Simulation summary

r2SCAN+rVV10 run on InScN2 (P3m1) finished: volume = 14.9 Å³/atom
DFT (PBEsol) run on cubic PdAu (#221) finished: density of states within about 0.2 eV of the Fermi level = 0.647 states/eV per atom, mean Fermi velocity = 4.707 10⁵ m/s, shear modulus (Hill average) = 37.86 GPa, Young's modulus (Hill average) = 106.3 GPa, elastic constant C11 = 192.5 GPa, elastic constant C12 = 181.2 GPa
PET-OMat-S (machine-learned potential) run on trigonal NiCu7In4 (#164) finished: lowest optical phonon at the zone centre (negative if imaginary) = 25.13 cm⁻¹
AM05 run on orthorhombic CoNi4Si10 (#71) finished: density of states within about 0.4 eV of the Fermi level = 0.217 states/eV per atom
DFT (PBEsol) run on monoclinic GeSi5N8 (#6), under biaxial strain of +1.5% in the (001) plane finished: volume = 11.0 Å³/atom
DFT (PBE) run on Co2CuIn (P3m1), on the lattice of Co2CuAl finished: density of states within about 0.2 eV of the Fermi level = 0.769 states/eV per atom, largest spin moment on one atom = 1.642 μB, Drude plasma energy (mean over directions) = 5.304 eV, Drude plasma energy (in the basal plane) = 5.364 eV, Drude plasma energy (along c) = 5.181 eV, resistivity times mean free path, ρλ (mean over directions) = 9.154 10⁻¹⁶ Ω m²
r2SCAN+D3(BJ) run on trigonal SiH (#164), under biaxial strain of -1% in the (0001) plane (remark: without LO-TO splitting) finished: top optical phonon = 2203 cm-1
HSEsol run on CrCl3, sheet finished: electron affinity = 4.27 eV
PET-MAD-S 1.6 (machine-learned potential) run on trigonal TiTa5Al2C4 (#156), uniaxially strained by -2.4% along [11-20] finished: volume = 13.0 Å³/atom
DFT (PBE) run on orthorhombic TiSiO4 (titanium orthosilicate) (#65) finished: mean electron mass = 0.83 m_e
DFT (PBEsol) run on monoclinic In6AlN2As5 (#8) finished: calculated band gap = 0.00 eV
PET-OMat-S (machine-learned potential) run on chalcopyrite lithium indium diselenide (#122) finished: bulk modulus = 31 GPa
r2SCAN meta-GGA run on tetragonal HfZrN2 (#123), uniaxially strained by +1% along [100] finished: volume = 11.8 Å³/atom
r2SCAN meta-GGA run on CSi3O8 (C2/m) finished: density = 4.063 g/cm³, mean distance to the nearest neighbour = 1.647 Å, lattice constant b = 5.090 Å, lattice constant c = 4.212 Å, β of the conventional cell = 91.88 °, mean distance from the C site to its 6 nearest neighbours = 1.700 Å
HSEsol run on rhombohedral Mn2NCl (#166) (remark: not the ground state) finished: largest spin moment on one atom = 3.816 μB
DFT (PBE) run on hexagonal Mg10ZnPb (#189) finished: density of states within about 0.4 eV of the Fermi level = 0.382 states/eV per atom
DFT (PBE) run on 6H-silicon carbide (#186), under biaxial strain of +1.6% in the (0001) plane finished: volume = 10.9 Å³/atom; vs lab value: unstrained SiC (6-layer polytype, P63mc): volume 10.36 Å³/atom (diffraction)
DFT (PBEsol) run on NbP (Fm-3m) finished: density of states within about 0.2 eV of the Fermi level = 0.731 states/eV per atom, mean Fermi velocity = 6.729 10⁵ m/s, energy relative to the Pnma structure = 265.0 meV/atom
BLYP run on monoclinic Pt2PdNiSi4 (#6) finished: energy of formation = -0.39 eV/atom
Tersoff (force field) run on GeSi5 (P3m1) finished: volume = 20.4 Å³/atom
DFT (PBEsol) run on cubic ScZrPt4 (#216), same cell size and shape as ScZrIr4 finished: mean distance to the nearest neighbour = 2.740 Å, mean distance from the Pt site to its 6 nearest neighbours = 2.593 Å
DFT (PBE) run on β-lithium arsenate, under biaxial strain of +1% in the (001) plane finished: lattice constant a = 6.399 Å, lattice constant b = 5.500 Å, lattice constant c = 4.999 Å, density = 3.015 g/cm³, mean distance to the nearest neighbour = 1.821 Å, shortest distance from Li to its first shell of neighbours = 1.964 Å; vs lab value: Li3AsO4 (Pmn21): a = 6.276 Å (powder X-ray diffraction, on the paper's own axes); unstrained Li3AsO4 (orthorhombic, Pmn21): density 3.07 g/cm³ (288 K)
DFT (PBEsol) run on HfO2 (C2/m) finished: mean electron mass = 2.59 m_e
GW (G₀W₀@PBE) run on tetragonal KNaGa2Te4 (#97) finished: calculated band gap = 1.10 eV
DFT (PBE) run on hexagonal Cs2Zn3N2Se (#191) finished: calculated smallest direct gap = 0.347 eV
DFT (PBE) run on monoclinic HgZnGaBi2 (#10) finished: density of states within about 0.2 eV of the Fermi level = 0.443 states/eV per atom
DFT (PBEsol) run on HfTi2MoSi8 (Pm) finished: energy of formation = -0.54 eV/atom
DFT (PBE) run on monoclinic TaVO5 (#11), under biaxial strain of +1% in the (100) plane finished: energy relative to the unstrained cell = 2.956 meV/atom, mean in-plane stress, positive in tension = 3.801 GPa
DFT (PBEsol) run on orthorhombic Hg2STe (#59) finished: energy of formation = -0.06 eV/atom
DFT (PBEsol) run on rhombohedral YSc2In2N5 (#166), (0001) plane strained biaxially by +1.6%, remaining dimensions unchanged finished: mean distance to the nearest neighbour = 2.317 Å, shortest distance from Y to its first shell of neighbours = 2.395 Å, longest distance from Y to its first shell of neighbours = 2.395 Å
vdW-DF2 run on NiClI, ultrathin sheet, biaxial strain ε_∥ = +1% finished: largest spin moment on one atom = 1.388 μB, energy relative to the unstrained cell = 1.422 meV/atom, mean in-plane stress, positive in tension = 0.491 N/m
PET-MAD-S 1.6 (machine-learned potential) run on rhombohedral Ga3Al2As4Sb (#160), under biaxial strain of -0.8% in the (0001) plane finished: energy relative to the unstrained cell = 1.380 meV/atom, mean in-plane stress, positive in tension = -1.146 GPa